Computed values

Q: What does r²SCAN give for Cu3Ga2Al3 (space group R3m)?
A: The calculated density is 5.69 g/cm³, the E_coh per atom is 3.68 eV atom⁻¹ and the D(E_F) is 0.20 per eV per atom.

Q: What does r²SCAN give for Ra2LaTaO6 (space group I4/m)?
A: The calculated density is 8.60 g/cm³ and the E_coh per atom is 6.51 eV atom⁻¹.

Q: What does r2SCAN+rVV10 give for the CdBiO2Br (015) surface (space group Amm2) (against: water)?
A: The ionisation energy IE at the slab's level of DFT is 5.81 eV and the electron affinity χ at the slab's level of theory is 3.66 eV.

Q: What does HSE give for AlGa3Sb4 (space group P-43m)?
A: The computed smallest direct band-gap energy E_g,dir is 1.09 eV.

Q: What does r2SCAN+rVV10 give for CoNaS2 (space group P-3m1)?
A: The volume is 15.9 A^3/atom.

Task: estimate the r²SCAN result for Au2La3Si2 (space group Immm).
Answer: volume 25.7 A^3/atom

Q: What does VASP (PBEsol, Makov-Payne) give for 4-fold coordinated vacancy with a neighboring Sr atom in HfO2 at a relative chemical potential Δμ(O) of −1 eV?
A: The thermal ionization energy of the first trapped electron is 1.23 eV and the relaxation energy of the first added electron is 1.03 eV.

Q: What does r²SCAN give for cubic Laves phase Ir2Sr?
A: The magnetic moment is 0.17 μB/atom.

Q: What does GGA-PBEsol give for AlCaNaH6 (space group F-43m)?
A: The computed smallest direct band-gap energy E_g,dir is 1.92 eV.

Task: estimate the r²SCAN result for BeTl2SiO4 (space group R3).
Answer: magnetic moment 0.00 μB/atom

Task: estimate the r2SCAN+rVV10 result for Sr2SiSe4 (space group P21).
Answer: enthalpy of formation -1.62 eV atom⁻¹

Q: What does VASP (LAK) give for cation-first GaInPAs on +1% strained Ge with Ga–Sn pairs (remark: positive if it keeps its carrier in the second material)?
A: The valence-band offset ΔE_v is 1.21 eV and the ΔE_c is -0.399 eV.

Q: What does HSE give for La4CO4 (space group R-3m)?
A: The computed smallest direct band-gap energy E_g,dir is 0.94 eV.

Q: What does HSE give for WIn6O12 (space group R-3)?
A: The computed smallest direct band-gap energy E_g,dir is 3.72 eV.

Task: estimate the r²SCAN result for the (112) surface of Pt3P2 (space group Ibam) (remark: perhaps lowered by a distortion).
Answer: surface energy 1.14 J/m2

Task: estimate the r²SCAN result for cubic double perovskite TaAlSr2O6.
Answer: volume 11.8 A^3/atom

Q: What does VASP (PBEsol with hybrid band edges) give for a crystal of GaSb with zinc doping of 10^19.95 per cm³, thermally annealed at 500 °C following 700 °C growth at anion share 1 under hydrogen at 10^−3 bar?
A: The base-10 logarithm of the hole concentration per cm³ is 19.95, the acceptor level measured from the valence-band edge is 0.0107 eV, the log10 of the solid solubility limit in atoms/cm³ is 20.52 and the supersaturation (μ − μ_sat) is -0.336 eV.

Q: What does r2SCAN+rVV10 give for Ba2CuO2Br (space group R-3m)?
A: The volume is 25.7 A^3/atom.
When it is measured, the volume is 25.94 Å³/atom (diffraction).

Task: estimate the HSE result for AlInBaTe4 (space group P4/nbm).
Answer: computed smallest direct band-gap energy E_g,dir 1.84 eV

Q: What does r²SCAN give for kyanite (Al2SiO5)?
A: The volume is 9.2 A^3/atom.
In experiments on it, the volume is 9.17 Å³/atom (298 K, diffraction).

Task: estimate the DFT code (r2SCAN) result for 700 °C-grown GaAs + 50% GaSb alloy (anion share 0.73, Be dopant at 10^19.65 atoms/cm³).
Answer: base-10 logarithm of the hole concentration per cm³ 19.65, acceptor level measured from the valence-band edge 0.0151 eV and supersaturation (μ − μ_sat) -0.431 eV

Task: estimate the r²SCAN result for ZnCaOS (space group P63mc).
Answer: weighted surface energy of the Wulff shape 0.82 J/m2, Wulff area fraction of the main facet family 54 %, flatness of the crystal's equilibrium form 1, elongation of the equilibrium crystal habit 2.56 and energy of formation of a 5 nm nanocrystal -1.967 eV atom⁻¹

Task: estimate the VASP (PBEsol with hybrid band edges) result for Ga-doped Ge (10^20.3 cm⁻³) grown at 450 °C.
Answer: base-10 logarithm of the hole concentration per cm³ 20.30 and log10 of the solid solubility limit in atoms/cm³ 20.19

Task: estimate the r2SCAN+rVV10 result for Mg4TeSe2S (space group P-4m2).
Answer: volume 26.7 A^3/atom

Task: estimate the r²SCAN result for the hexagonal Ta2N (11-21) surface (space group P-31m).
Answer: surface energy 2.47 J/m2

Q: What does GGA-PBE give for the (10-10) surface of ThNi5 (space group P6/mmm)?
A: The surface energy is 1.91 J/m2.

Q: What does HSE give for SnTiF6 (space group R-3)?
A: The computed band-gap energy is 3.80 eV.

Task: estimate the r2SCAN+U result for hexagonal FeYO3 (space group P63/mmc).
Answer: volume 12.6 A^3/atom
In the lab, FeYO3 (Pnma) shows a volume of 11.19 Å³/atom (diffraction).

Q: What does r²SCAN give for tetragonal WSi2?
A: The volume is 13.4 A^3/atom.
In the lab, WSi2 (I4/mmm) shows a volume of 13.48 Å³/atom (diffraction).

Task: estimate the r²SCAN result for InRuLa3 (space group Pm-3m).
Answer: calculated density 6.46 g/cm³, formation energy with respect to competing phases 81 meV per atom, E_coh per atom 4.52 eV atom⁻¹ and D(E_F) 0.88 per eV per atom

Task: estimate the r²SCAN result for InPd2La2 (space group P4/mbm).
Answer: magnetic moment 0.00 μB/atom

Task: estimate the r²SCAN result for MgTa2O6 (space group P42/mnm).
Answer: calculated density 7.81 g/cm³, formation energy with respect to competing phases 6 meV per atom and E_coh per atom 6.99 eV atom⁻¹